Q: What does r²SCAN give for the (10-10) surface of Al3BC3 in P63cm?
A: The γ_surf is 1.89 J/m2.

Q: What does r²SCAN give for La1 Mn2 O8 Ra3 in Amm2?
A: The computed E_g is 0.00 eV.

Q: What does r²SCAN give for S1 Ti1 in Fm-3m?
A: The average volume per atom is 16.1 Å3/atom.
Measurements on S1 Ti1 (R-3m) find a volume of 14.86 Å³/atom (diffraction).

Task: estimate the r²SCAN result for C1 Ga2 Nb4 in Fd-3m.
Answer: average volume per atom 15.2 Å3/atom

Task: estimate the HSE result for O3 Sr1 Zr1 in Cmcm.
Answer: computed E_g 5.11 eV

Q: What does HSE give for Bi1 Er1 O6 Sr2 in P21/c?
A: The crystallographic density D_x is 7.39 g/cm³ and the energy above the lowest-energy combination of other phases is -47 meV/atom.

Q: What does HSE give for Br6 Cs2 Li1 Sb1 in Fm-3m?
A: The computed E_g is 2.99 eV.

Task: estimate the r2SCANh result for Bi2 O2 Te1 in I4/mmm.
Answer: total magnetic moment per atom 0.00 μB per atom

Q: What does HSE give for Cl1 Cu1 Hg1 Se1 in Pbam?
A: The computed minimum direct energy gap is 1.57 eV and the computed E_gap with SO coupling is 1.58 eV.

Q: What does r²SCAN give for a Cu5 Ga2 Pd1(100) slab in P-4m2?
A: The γ_surf is 1.52 J/m2.

Task: estimate the r²SCAN result for the (010) surface of Mg3Au6Cd in P21/m.
Answer: vacuum work function 4.40 eV

Q: What does r²SCAN give for a Ga1 Pt1 Zr4(112) slab in P4/mcc?
A: The vacuum work function is 3.78 eV.

Task: estimate the r²SCAN result for Zr5Au3 in P4/mmm.
Answer: formation energy -0.46 eV/atom

Task: estimate the r²SCAN result for As1 Mn1 Ni6 in Fm-3m.
Answer: average volume per atom 11.2 Å3/atom

Task: estimate the the study of doping limits (r2SCAN+rVV10, against HSE06's band edges) result for Al4 Se3 in Pnnm.
Answer: n-type Fermi-level pinning position below the conduction band edge 1.45 eV

Q: What does r²SCAN give for a Ni3 Pd1 Si4(001) slab in P21/m (spin polarization neglected)?
A: The vacuum work function is 4.69 eV.